Computed values

* SbBiSeTe2 [R3m]: PBE+D3(BJ) (remark: doubtful: the gap is so narrow that the bands may be crossed or inverted) theoretical band gap 0.13 eV
* Cd4SeS2Te [Pmm2]: HSE06 theoretical band gap 1.43 eV
* Sn3N4 [P31c], S substituting for N (site 4 of 4), 1 in 16: PBEsol energy of substitution -0.14 eV
* CuPt-ordered In2AsSb [R3m], (11-20) surface, 6.7 Å film: PBEsol theoretical band gap 0.21 eV; vs experimental value: InAs0.50Sb0.50 (alloy, zinc blende, F-43m): band gap 0.11 eV (film, 5 K, magneto-infrared transmission)
* (10-10)-oriented wurtzite aluminum monophosphide surface, film thickness 10.0 Å: HSE06@PBE theoretical direct band gap 2.769 eV; vs experimental value: bulk AlP (F-43m): smallest direct gap 3.6 eV (298 K)
* AlBP2 [C2/m]: PBEsol unit-cell edge length a 11.87 Å, b-axis length 3.420 Å, c 6.207 Å, ρ_calc 2.662 g/cm³, mean NN distance 2.008 Å, conventional-cell β 99.02 degrees
* Ba2SrSi6 [C2/m]: MACE-MPA-0 (machine-learned potential) bulk modulus B_0 55 GPa
* Bi2Sb2SeTe5 [C2/m], isolated sheet, 1-layer-thick film: LDA theoretical band gap 0.67 eV
* MgBe4SSe4 [Imm2], P incorporated on the S sublattice, 1/5 substitution: PBEsol theoretical largest gap near E_F 2.044 eV, theoretical HOMO-LUMO gap 0.195 eV
* In9AlGa2Se12 [P31m]: MACE-MPA-0+D3(BJ) (machine-learned potential) formation enthalpy -0.52 eV per atom
* InGa3As4 [Cm], (010) surface, 4.1 Å film: PBE (remark: doubtful: it includes the strain energy of another functional's geometry) surface energy 0.39 J m⁻²
* Co5Pt4Pd [P4/mmm]: PBE N(E) within ~0.4 eV of E_F 1.132 states/eV per atom, spin polarization P close to the Fermi level -63.51 %, maximum local spin moment 1.946 μ_B